According to hybrid DFT (HSE06), Ruddlesden–Popper K<sub>2</sub>SrTa<sub>2</sub>O<sub>7</sub> (uniaxial strain ε = -2% along [110]) has a computed band gap of 3.62 eV. Experimentally, unstrained K2SrTa2O7 (I4/mmm) has a band gap of 3.8 eV (powder, diffuse reflectance).

According to hybrid DFT (HSE06), SrTe<sub>3</sub> (P-42<sub>1</sub>m) has a computed band gap of 1.27 eV.

According to HISS, BaTiH<sub>4</sub> (R-3m) has a computed band gap of 0.00 eV.

According to mBEEF, PbCdSn<sub>2</sub>TeSe<sub>3</sub> (C2) has a computed band gap of 0.23 eV.

At the MS-PBEl level, Fe<sub>2</sub>AlB<sub>2</sub> MAB phase (uniaxial strain ε = +2.4% along [100]) shows a computed band gap of 0.00 eV. When unstrained Fe2AlB2 (Cmmm) is measured, the band gap is 0 eV (metallic, no gap).

At the hybrid DFT (HSE06) level, TaZn<sub>7</sub> (Fm-3m) (uniaxial strain ε = +3% along [111]) shows a computed band gap of 0.00 eV.

At the vdW-DF-C09 level, Mn2AgSnS4 (I-42m) shows a computed band gap of 0.00 eV.

According to RS-DDH, Ag<sub>2</sub>VPO<sub>6</sub> (C2/m) (+1% isotropic strain within the (100) plane) has a computed band gap of 3.79 eV.

According to rev-vdW-DF2, SnPt2SSe5 (P3m1) (-1.2% biaxial strain in the (0001) plane) (remark: doubtful) has a computed band gap of 0.00 eV.

At the rev-vdW-DF2 level, ruthenium disulfide (RuS<sub>2</sub>) (P-3m1) shows a computed band gap of 0.00 eV. Experimentally, RuS2 (pyrite, Pa-3) has a band gap of 1.3 eV (indirect, approximate, optical absorption).

At the PBEsol+DMFT level, ZnCuHf<sub>2</sub>O<sub>6</sub> (R3) shows a computed band gap of 4.47 eV.

At the hybrid DFT (HSE06) level, stannite copper cadmium tin sulfide (I-42m) shows a computed band gap of 1.24 eV. When it is measured, the band gap is 1.39 eV (tetragonal).